According to PBE0@PBE, ordered Ge0.3Si0.7 (space group Cm, #8) (+3% shear deformation between [001] and [010]) has a calculated Eg of 1.4 eV. Experimentally, Ge0.3Si0.7 (alloy, amorphous) has an optical gap of 1.5 eV (film, hydrogenated (a-Si1-xGex:H)).
According to GW (G₀W₀@PBE), orthorhombic GeS (+1.2% biaxial strain parallel to (100)) has a calculated Eg of 1.7 eV. Experimentally, unstrained GeS (Pnma) has a band gap of 1.65 eV.
At the revPBE level, Co3PtGeSi3 (space group Pm, #6) (at the lattice parameters of Co3NiGeSi3) shows a calculated Eg of 0.0 eV.
According to LDA, CdZnO2 (space group P3m1) (at 20 GPa) has a calculated Eg of 0.0 eV.
According to HSE06@PBE, CdZnAl4O8 (space group F-43m, #216) (under 20 GPa) has a calculated Eg of 5.5 eV.
According to optB88-vdW, cubic VC (under 15 GPa) has a calculated Eg of 0.0 eV. Experiment gives VC (NaCl type, Fm-3m) at ambient pressure a band gap of 0 eV (a metal, no gap).
According to HSE06, ScBSb2 (space group Pmma) has a calculated Eg of 0.0 eV.
At the GW (G₀W₀@PBE) level, YGaAl2N4 (space group P3m1) (on the lattice of InGaAl2N4) shows a calculated Eg of 3.2 eV.
According to PBE+D3(BJ)+U, MgCdZn2S4 (space group P3m1, #156) (-0.75% strain applied along the [11-20] axis) has a calculated Eg of 1.9 eV.
At the PBEsol level, Hf2W3N5 (space group R-3m, #166) (at the lattice parameters of Hf2Nb3N5) shows a calculated Eg of 0.0 eV.
According to r²SCAN+rVV10, HfSn3O8 (space group C2/m, #12) (+1.6% biaxial strain parallel to (001)) has a calculated Eg of 2.5 eV.
According to GW (G₀W₀@PBE), ScInGaN3 (space group Imm2, #44) has a calculated Eg of 1.9 eV.
At the rev-vdW-DF2 level, ordered HfS1.5Te0.5 (space group P3m1, #156) shows a calculated Eg of 0.0 eV.
At the HSE06 level, hexagonal InN shows a calculated Eg of 0.8 eV. Measurements on it find a band gap of 0.69 eV.
According to PBE+D3(BJ), CuS (space group P42/mmc) has a calculated Eg of 0.0 eV.
At the HSE06 level, paraguanajuatite (Bi2Se3) (under 1.5 GPa) shows a calculated Eg of 0.4 eV. Experimentally, Bi2Se3 (trigonal layered, R-3m) at ambient pressure has a band gap of 0.2 eV (optical measurement).
According to HSEsol, ordered In0.5Al0.5N (space group P3m1, #156) has a calculated Eg of 1.7 eV. In the lab, In0.5Al0.5N (alloy, wurtzite, P63mc) shows an optical gap of 2.56 eV (film, sputtered on sapphire, degenerate n-type 10^20-10^21 cm-3, Burstein-Moss shifted).
At the PBE+D3(BJ) level, MgCd2ZnSe4 (space group Amm2, #38) shows a calculated Eg of 1.2 eV.
At the HSEsol level, a nanosheet of VS2 (at the lattice parameters of MoS2) shows a calculated Eg of 1.2 eV.
According to PBEsol, antiperovskite Rb3AuO (space group Pm-3m, #221) (remark: doubtful: the gap is so narrow that the bands may be crossed or inverted) has a calculated Eg of 0.1 eV.
According to PBE, InGa2AlP4 (space group Pm, #6) has a calculated Eg of 1.1 eV.
At the HSE06@PBE level, Hf3Si3N8 (space group R3, #146) shows a calculated Eg of 4.1 eV.
At the PBE0@PBE level, InGa3Al2N6 (space group P3m1, #156) (+1.5% biaxial strain parallel to (0001)) shows a calculated Eg of 2.9 eV.
According to PBEsol, ZrHfSi2 (space group P21/m) (on the lattice of ZrTiSi2) has a calculated Eg of 0.0 eV.
According to HSE03, ordered Ge0.25Si0.75O2 (space group P2/m, #10) (under biaxial strain of +2% in the (010) plane, other dimensions fixed) has a calculated Eg of 5.2 eV.
At the GW (G₀W₀@PBE) level, MoSSe (space group P-6m2, #187) (-1.5% strain along the [11-20] axis, no transverse cell relaxation) shows a calculated Eg of 1.1 eV. In experiments on MoSSe (P3m1), the band gap is 1.96 eV (film, 1 layer, 13 K, scanning tunnelling spectroscopy).
At the optB88-vdW level, WHfSSe3 (space group P3m1, #156) (at the lattice parameters of WMoSSe3) shows a calculated Eg of 0.0 eV.
At the GW (G₀W₀@PBE) level, YInN2 (space group P3m1, #156) shows a calculated Eg of 1.0 eV.
At the LAK level, SrZrO3 (space group Cmcm, #63) shows a calculated Eg of 4.3 eV.
According to PBE0@PBE, PbAl2ZrO6 (space group P4/mmm) has a calculated Eg of 4.0 eV.
According to B3LYP, Hg3SSeTe (space group Imm2, #44) has a calculated Eg of 0.4 eV.
At the LDA level, TiTaCo6 (space group P4/mmm) (+3.6% uniaxial strain along [100], other dimensions held) shows a calculated Eg of 0.0 eV.